{"compound": "Zr2TiSiO8", "space_group": "I-4", "method": "PBE", "volume [Å³ per atom]": 10.5}
{"compound": "Mn₃Ba₂As₂O₂", "space_group": "I-4m2, No. 119", "system": "uniaxially strained by -1% along [110]", "method": "PBEsol", "volume [Å³ per atom]": 18.0}
{"compound": "cubic lead zirconate", "method": "PW91", "mean electron effective mass [electron masses]": 0.28}
{"compound": "Ni₂BaP₂O₈", "space_group": "R-3, No. 148", "system": "+1.5% biaxial strain in (10-10), no Poisson relaxation", "method": "PBEsol", "mean distance to the nearest neighbour [Å]": 1.728, "shortest distance from O to its first shell of neighbours [Å]": 1.529, "longest distance from O to its first shell of neighbours [Å]": 1.571}
{"compound": "AlB₃As₄", "space_group": "P-6m2, No. 187", "method": "PBE+D3(BJ)", "volume [Å³ per atom]": 19.8}
{"compound": "Ni₂LaCaO₅", "space_group": "P4/mmm, No. 123", "method": "PBE+U", "largest spin moment on one atom [μB]": 1.550}
{"compound": "fluorite cadmium fluoride", "space_group": "Fm-3m, No. 225", "system": "uniaxially strained by -3% along [110]", "measured": "unstrained CdF2 (Fm-3m): electronic permittivity 2.4, refractive index 1.56 (at 589 nm, 298 K)", "method": "PBEsol", "lowest optical phonon at the zone centre (negative if imaginary) [cm⁻¹]": 201.7, "mean electronic relative permittivity": 2.865, "long-wavelength refractive index (mean over directions)": 1.693}
{"compound": "Zr2RhGa", "space_group": "Pmmm", "method": "PBEsol", "density of states within about 0.2 eV of the Fermi level [states/eV per atom]": 0.892, "mean Fermi velocity [10⁵ m/s]": 3.631}
{"compound": "cesium hexachlorotitanate", "space_group": "Fm-3m, No. 225", "system": "3 GPa", "method": "PBE", "mean electron effective mass [electron masses]": 2.46}
{"compound": "ZrTiBa₂O₆", "space_group": "P4/mmm, No. 123", "system": "uniaxially strained by +2% along [100]", "method": "r2SCAN", "remark": "doubtful", "hole mass (harmonic mean over directions) [m_e]": 1.362}
{"compound": "silicon", "space_group": "Ia-3, No. 206", "measured": "bulk modulus 117 GPa (Si-III (bc8), pressure derivative fixed at 5, compression)", "method": "PBEsol", "bulk modulus [GPa]": 92}
{"compound": "Sn₂CoAu₅", "space_group": "Pmm2, No. 25", "system": "2.5 GPa", "method": "r2SCAN", "net magnetic moment [μB per atom]": 0.23}
{"compound": "lead(II) oxide", "system": "2D form, under an in-plane biaxial strain of +1.5%", "method": "MACE-MPA-0 (machine-learned potential)", "remark": "without LO-TO splitting", "highest zone-center phonon frequency [cm⁻¹]": 397}
{"compound": "CaVGe2O7", "space_group": "Ama2", "method": "PBE+U", "largest spin moment on one atom [μB]": 1.070}
{"compound": "InSc₂Y₃N₆", "space_group": "P2/m, No. 10", "method": "PBEsol", "volume [Å³ per atom]": 13.1}
{"compound": "gamma′-Fe₄C", "system": "FM state", "method": "LDA", "density of states within about 0.4 eV of the Fermi level [states/eV per atom]": 1.087, "spin polarisation near the Fermi level [%]": -37.87, "largest spin moment on one atom [μB]": 2.984}
{"compound": "ordered ZnSe₀.₅Te₀.₅", "space_group": "P3m1, No. 156", "system": "+3% (0001) biaxial strain", "method": "PBEsol+D3", "energy relative to the unstrained cell [meV/atom]": 14.47, "mean in-plane stress, positive in tension [GPa]": 2.885}
{"compound": "SnMnSe₃", "space_group": "R3, No. 146", "system": "NM calculation", "method": "PBE", "density of states within about 0.2 eV of the Fermi level [states/eV per atom]": 0.759, "energy relative to the ferromagnetic start [meV per Mn atom]": 764.7}
{"compound": "NbBiBa₂O₆", "space_group": "P4/mmm, No. 123", "method": "PBE", "bulk modulus [GPa]": 110}
{"compound": "Mo₂VTaO₁₁", "space_group": "R3m, No. 160", "system": "with the lattice vectors of TaNbMo₂O₁₁", "method": "PBE+D3(BJ)", "mean distance to the nearest neighbour [Å]": 1.784, "mean distance from the V site to its 6 nearest neighbours [Å]": 1.900}
{"compound": "cubic tungsten trioxide", "system": "uniaxially strained by +1% along [001]", "method": "MACE-MPA-0 (machine-learned potential)", "lowest optical phonon at the zone centre (negative if imaginary) [cm⁻¹]": -174.9}
{"compound": "half-Heusler lithium zinc phosphide", "system": "uniaxially strained by +1.5% along [110]", "measured": "unstrained LiZnP (F-43m): volume 16.08 Å³/atom (diffraction)", "method": "PET-MAD-S 1.6 (machine-learned potential)", "volume [Å³ per atom]": 15.7}
{"compound": "ordered Ta₀.₅Nb₀.₅N", "space_group": "P-6, No. 174", "system": "+3% (0001) biaxial strain", "method": "PBEsol", "strain normal to the (0001) plane [%]": -1.259}
{"compound": "MgGeZn₂O₄", "space_group": "Cm, No. 8", "method": "PBEsol", "theoretical band gap [eV]": 1.59}
{"compound": "Ta₂CaPbO₆", "space_group": "I-42m, No. 121", "method": "PBE", "volume [Å³ per atom]": 13.2}
{"compound": "NiSbS₃", "system": "2D form", "method": "HSEsol", "remark": "doubtful: a missing or small moment may come from starting with too little spin, or none", "theoretical band gap [eV]": 0.82}
{"compound": "VCrNaO₄", "space_group": "Pnma, No. 62", "method": "PBE+U", "largest spin moment on one atom [μB]": 2.960}
{"compound": "Ga₄PAsSb₂", "space_group": "Cm, No. 8", "system": "+0.8% (001) biaxial strain", "method": "PBEsol", "energy relative to the unstrained cell [meV/atom]": 1.142, "mean in-plane stress, positive in tension [GPa]": 0.916}
{"compound": "Cr₂Rb₂Sb₂O₇", "space_group": "C2/m, No. 12", "method": "PBE+U", "formation energy [eV per atom]": -1.89}
{"compound": "CuMn2AsSe4", "space_group": "Cm", "method": "PBEsol", "volume [Å³ per atom]": 22.5}
{"compound": "ordered Mg₀.₇₅Zn₀.₂₅O", "space_group": "Cmmm, No. 65", "system": "+2.4% (001) biaxial strain", "method": "AM05", "theoretical smallest direct gap [eV]": 3.011}
{"compound": "Zr₂BiNaO₆", "space_group": "Pmm2, No. 25", "method": "SevenNet-l3i5 (machine-learned potential)", "formation energy [eV per atom]": -2.52}